Computed values

At the GGA-PBEsol level, Ge (germanium) in P4_32_12 shows a volume of 20.4 Å³/atom. Experiment gives it a volume of 20.45 Å³/atom (diffraction).
According to HSEsol, tetragonal platinum(II) sulfide (at 6 GPa) has a volume of 17.5 Å³/atom. In the lab, PtS (P42/mmc) at ambient pressure shows a volume of 18.36 Å³/atom (diffraction).
According to GGA-PBEsol, SnIn2BeAs2P2 in C2 (at 3 GPa) has a volume of 22.6 Å³/atom.
At the vdW-DF-C09 level, AsSeCl in P3m1 (-1.5% biaxial strain in the (0001) plane) shows a volume of 22.8 Å³/atom.
At the r²SCAN level, RhNaCl6 in R-3 shows a volume of 23.2 Å³/atom.
According to PET-MAD-S 1.6 (machine-learned potential), CsAgHgSe2 in I-4m2 has a volume of 29.6 Å³/atom.
At the HSE06 level, Au2RbPSe4 in I222 (at 1.5 GPa) shows a volume of 28.1 Å³/atom.
At the GGA-PBEsol level, PdAg5 in R32 shows a volume of 16.3 Å³/atom.
According to r²SCAN, BiSrO3 in R-3 has a volume of 15.7 Å³/atom. When BiSrO3 (P21/c) is measured, the volume is 15.38 Å³/atom (diffraction).
According to PET-OMAD-S (machine-learned potential), CsRbLiRhBr6 in P3m1 (+1.5% biaxial strain in the (11-20) plane) has a volume of 30.8 Å³/atom.
At the PET-MAD-S 1.6 (machine-learned potential) level, BiGa2Sb in P-4m2 shows a volume of 30.5 Å³/atom.
According to HSE06, BiCa2Sb2 in Immm has a volume of 30.4 Å³/atom.